DFT results

trigonal InGa3N3Sb [#156] (-1.5% biaxial strain parallel to (0001)) was studied in rev-vdW-DF2, where its density of states within about 0.2 eV of the Fermi level equals 0.126 states/eV per atom, its energy relative to the unstrained cell equals 7.034 meV/atom and its mean in-plane stress, positive in tension equals -4.715 GPa.

TiSn2Te6 [P-3m1] was studied in HSE06, where its computed band gap equals 0.00 eV.

Experiment gives unstrained InN (P63mc) a band gap of 0.7 eV (approximate). Within PBEsol, B1 indium(III) nitride (uniaxial [001] strain of +0.8%) is found to have a computed band gap of 0.00 eV.

rhombohedral AlSbSeTe2 [#160] was studied in LDA, where its lowest optical phonon at the zone centre (negative if imaginary) equals 47.26 cm⁻¹.

Within MACE-MPA-0 (machine-learned potential), rhombohedral Nb2FePt3 [#166] (remark: not the ground state) is found to have a formation energy of -0.33 eV per atom.

In the lab, Fe0.25Ni0.75 (Pm-3m) at ambient pressure shows a saturation moment per atom of 1.22 μB (single crystal, 300 K, atomically ordered, volume magnetization). Within PBEsol, awaruite (Ni3Fe) (P = 5 GPa) is found to have a magnetic moment of 1.16 μB per atom.

In experiments on unstrained FeAs (MnP type, Pnma), the ordered moment is 0.51 μB (for Fe, double-helix order). Within WC, MnP-type iron arsenide (-1.2% biaxial strain parallel to (010)) is found to have a largest spin moment on one atom of 1.205 μB.

Experiment gives TiO2 (P21/c) a density of 4.72 g/cm³ (akaogiite). baddeleyite-type TiO2 [P21/c] was studied in PBEsol, where its lattice constant a equals 4.784 Å, its lattice constant b equals 4.867 Å, its lattice constant c equals 5.004 Å, its density equals 4.624 g/cm³, its mean distance to the nearest neighbour equals 1.914 Å and its β of the conventional cell equals 100.0 °.

A two-dimensional structure of TiZrBi2Br2 was studied in vdW-DF-cx, where its magnetic moment equals 0.07 μB per atom.

When Tl2TeO3 (Pban) is measured, the volume is 20.07 Å³/atom (diffraction). monoclinic Tl2TeO3 (thallium tellurite) [#12] was studied in PBEsol, where its volume equals 20.9 Å³ per atom.

Within SevenNet-l3i5 (machine-learned potential), tetragonal KMg2Se2 [#139] (P = 1.5 GPa) is found to have a volume of 27.6 Å³ per atom.

BaCaTi2O6 [P4/mmm] was studied in GLLB-SC, where its electron effective mass equals 0.74 electron masses.

Measurements on ZnSe (zincblende, F-43m) find a formation enthalpy of -0.8457 eV/atom (300 K). rocksalt zinc(II) selenide was studied in SevenNet-l3i5 (machine-learned potential), where its formation energy equals -0.41 eV per atom.

Measurements on MnS (Fm-3m) at ambient pressure find a = 5.22 Å. Measurements on MnS (alabandite, Fm-3m) at ambient pressure find a density of 4.05 g/cm³ (given as specific gravity, natural mineral). alabandite (manganese monosulfide) (P = 3 GPa) was studied in PBE (remark: not the ground state), where its lattice constant a equals 5.012 Å, its density equals 4.589 g/cm³, its mean distance to the nearest neighbour equals 2.506 Å, its shortest distance from Mn to its first shell of neighbours equals 2.506 Å, its longest distance from Mn to its first shell of neighbours equals 2.506 Å and its change in volume equals -4.441 %.

orthorhombic GaAl2Sb2As [#44] (+1% biaxial strain parallel to (001)) was studied in CHGNet 0.3.0 (machine-learned potential), where its energy relative to the unstrained cell equals 0.453 meV/atom and its mean in-plane stress, positive in tension equals 0.250 GPa.

Within HSE06@PBE, a two-dimensional structure of SnCdSe2 is found to have a computed smallest direct gap of 2.377 eV.

Within r²SCAN, monoclinic Hf3Zr3N4O6 [#8] (uniaxial [010] strain of +1%) is found to have a longest distance from Hf to its first shell of neighbours of 2.289 Å and a mean transverse strain of -0.313 %.

A two-dimensional structure of AsNbSe4 was studied in PBE (remark: doubtful), where its work function equals 5.37 eV.

Within PBE, Cs6CdZnBr10 [I-42m] (+2% biaxial strain in the (001) plane) is found to have an energy relative to the unstrained cell of 0.884 meV/atom and a mean in-plane stress, positive in tension of 0.194 GPa.

Within PBEsol, TaV3Si3Ge [Pm] is found to have a computed band gap of 0.00 eV.

TiWSi4 [F222] (+0.8% biaxial strain in the (001) plane) was studied in PET-OMAD-S (machine-learned potential), where its energy relative to the unstrained cell equals 1.884 meV/atom and its mean in-plane stress, positive in tension equals 2.647 GPa.

Within PBE, cubic Ni4TiGeO8 [#216] (+2.25% biaxial strain parallel to (111)) is found to have a magnetic moment of 0.57 μB per atom.

Within PET-OMat-S (machine-learned potential), tetragonal Mn6NiAlC2 [#123] (remark: without LO-TO splitting) is found to have a highest zone-center phonon of 732 cm⁻¹.

B2 MgY [Pm-3m] (started as CsCl type) was studied in RPBE, where its Poisson's ratio (Hill average) equals 0.263.

rhombohedral YAlO3 (yttrium orthoaluminate) [#155] was studied in WC, where its computed band gap equals 4.01 eV.

Within MACE-MPA-0+D3(BJ) (machine-learned potential), atokite (Pd3Sn) (uniaxial [111] strain of +1%) is found to have an energy relative to the unstrained cell of 1.025 meV/atom and a uniaxial stress, positive in tension of 2.037 GPa.

trigonal Mg2CdZnO4 [#156] (+1% biaxial strain parallel to (11-20)) was studied in PBEsol, where its energy relative to the unstrained cell equals 1.341 meV/atom and its mean in-plane stress, positive in tension equals 1.675 GPa.

In experiments on Li2O (Fm-3m), the volume is 8.26 Å³/atom (diffraction). Within PBE, Li2O [Fm-3m] is found to have a volume of 8.3 Å³ per atom.

When CsF (rock salt, Fm-3m) is measured, the band gap is 9.8 eV (mostly low-temperature values). Within r²SCAN, CsCl-type CsF [Pm-3m] is found to have a computed band gap of 6.74 eV.

tetragonal Sr2ScTaO6 [#123] was studied in RPBE, where its computed band gap equals 1.43 eV.

Within LDA, cubic Co2CuSn [#216] (P = 1.5 GPa) is found to have a density of states within about 0.2 eV of the Fermi level of 1.522 states/eV per atom, a mean Fermi velocity of 2.138 10⁵ m/s, a spin polarisation near the Fermi level of -71.01 % and a largest spin moment on one atom of 1.303 μB.

Within PBE, cubic TlHg3 [#221] is found to have a density of states within about 0.2 eV of the Fermi level of 0.291 states/eV per atom.